DFT results

We ran rVV10 on Nb3ZrS5Te3 in P3m1 (remark: without LO-TO splitting) and found that its ω_max(Γ) is 345 1/cm.
When Y2CuZnAs2O2 in P-4m2 (+1.6% biaxial strain in the (110) plane) is calculated with MACE-MPA-0 (machine-learned potential) (remark: without LO-TO splitting), the ω_max(Γ) is 479 1/cm.
When In2HfZn3 in P4/mmm is calculated with DFT-PBEsol, the near-Fermi-level density of states (DOS, window half-width ≈ 0.2 eV) is 0.378 states/eV per atom.
We ran hybrid DFT (HSE06) on L12 VPd3 (+0.8% biaxial strain in the (111) plane) (remark: not the ground state) and found that its near-Fermi-level density of states (DOS, window half-width ≈ 0.2 eV) is 0.395 states/eV per atom, its spin polarization around the Fermi energy is 9.23 %, its maximum local spin moment is 1.899 μ_B, its strain energy Es is -18.92 meV atom⁻¹ and its average in-plane stress (σxx + σyy)/2 (tensile > 0) is 3.078 GPa.
When Pd3MgCu2 in P-3m1 is calculated with WC, the enthalpy of formation is -0.19 eV atom⁻¹.
When HfZr2O6 in Cm is calculated with TPSSh, the calculated band gap is 5.04 eV.
When Ta3In in P4/mmm (+2.4% biaxial strain in the (100) plane, other dimensions held) is calculated with DFT-PBEsol, the near-Fermi-level density of states (DOS, window half-width ≈ 0.2 eV) is 0.570 states/eV per atom, the ⟨vF⟩ is 3.572 10⁵ m/s, the strain energy Es is 22.53 meV atom⁻¹ and the average in-plane stress (σxx + σyy)/2 (tensile > 0) is 7.732 GPa.
We ran hybrid DFT (HSE06) on Sb2O5 in Fdd2 (+2% biaxial strain in the (001) plane, other dimensions held) and found that its calculated min. direct gap is 2.461 eV.
When Rh3CoGa2 in P2/m is calculated with DFT (r2SCAN), the V/N is 13.3 A^3/atom.
We ran PET-OMAD-S+D3(BJ) (machine-learned potential) on beta-V2O5 and found that its lowest optical phonon frequency at Γ (imaginary shown as negative) is 98.62 1/cm.
We ran DFT (r2SCAN) on Ba2Fe2OS2F2 in I4/mmm and found that its near-Fermi-level density of states (DOS, window half-width ≈ 0.2 eV) is 0.256 states/eV per atom, its spin polarization around the Fermi energy is -99.64 % and its maximum local spin moment is 3.463 μ_B.
We ran hybrid DFT (HSE06) on TiMo3C2N2 in I4/mmm and found that its calculated band gap is 0.00 eV.
When L12 Ni3Pd in Pm-3m is calculated with DFT (r2SCAN), the net magnetization is 0.67 Bohr magnetons per atom. When Ni0.75Pd0.25 (alloy, Fm-3m) is measured, the saturation moment per atom is 0.59 μB.
We ran DFT (r2SCAN) on RbAg2AuS2 in C2/m (+1.6% biaxial strain in the (010) plane, other dimensions held) and found that its lowest optical phonon frequency at Γ (imaginary shown as negative) is 42.93 1/cm, its average ε∞ is 4.698 and its direction-averaged n(0) is 2.167.
We ran MACE-MPA-0 (machine-learned potential) on Ga5Al3N7P in P3m1 (remark: without LO-TO splitting) and found that its ω_max(Γ) is 753 1/cm.
When BeZnSnPbSb4 in I-4 is calculated with PET-OMat-S (machine-learned potential), the bulk modulus B is 42 GPa.